DFT results

B2 nitinol
functional: r²SCAN
average volume per atom: 13.3 A^3/atom
observed: TiNi (P21/m): volume = 13.73 Å³/atom (diffraction)

Al2Mo3O12 [Pbcn]
functional: r²SCAN
average volume per atom: 15.2 A^3/atom

ZnY2O4 [C2/m]
functional: r2SCANh
average volume per atom: 14.0 A^3/atom

As2Se2S [C2/m]
functional: r2SCAN+rVV10
average volume per atom: 23.7 A^3/atom

CuAu-ordered GaInSb2
functional: r²SCAN
average volume per atom: 32.0 A^3/atom

MnP-type tungsten phosphide [Pnma]
functional: r²SCAN
average volume per atom: 14.5 A^3/atom
observed: volume = 14.39 Å³/atom (diffraction)

FeYBa2O5 [P21/c]
functional: r2SCAN+U
average volume per atom: 16.7 A^3/atom

rhombohedral Sb2Te3 [R-3m]
functional: r2SCAN+D4
average volume per atom: 33.1 A^3/atom
observed: volume = 31.97 Å³/atom (302 K, diffraction)

NiP4O11 (nickel ultraphosphate) [P21/c]
functional: r2SCAN+U
average volume per atom: 13.0 A^3/atom
observed: volume = 12.85 Å³/atom (299 K, diffraction)

HgMg4Se5 [R3m]
functional: r²SCAN
average volume per atom: 26.9 A^3/atom

Sr8Sb4OF2 [I4/mmm]
functional: r2SCAN+rVV10
average volume per atom: 31.9 A^3/atom

Y2O2Se (yttrium oxyselenide) [I4/mmm]
functional: r2SCAN+rVV10
average volume per atom: 17.4 A^3/atom